* CuNiRu2 [Cm, monoclinic]: DFT (PBEsol) theoretical band-gap energy 0.00 eV
* BiSb3SeTe5 [Cm], -4.5% biaxial strain in the (100) plane, other dimensions held: r2SCAN+rVV10 theoretical band-gap energy 0.00 eV
* LuAgK2Cl6 [Fm-3m, cubic], at a pressure of 2 GPa: PBE+D3 theoretical band-gap energy 3.50 eV
* Nb3Ta3CN5 [Cm, monoclinic]: r2SCAN meta-GGA theoretical band-gap energy 0.00 eV
* Y2GaInN4 [P-42m, tetragonal]: GW (G0W0 from PBE) theoretical band-gap energy 1.10 eV
* Ga4Nb3Ta3 [Amm2, orthorhombic]: DFT (PBEsol) theoretical band-gap energy 0.00 eV
* vacancy-ordered double perovskite TiCs2Cl6, shear strain of +2.25% between the [110] and [001] directions: DFT (PBEsol) theoretical band-gap energy 2.22 eV; vs expt.: TiCs2Cl6 (Fm-3m): optical gap = 2.54 eV (film, optical absorption onset)
* SnGe3Se2Te2 [Pm, monoclinic], biaxially strained by -3% in the (001) plane, cell otherwise fixed: DFT (PBEsol) theoretical band-gap energy 0.00 eV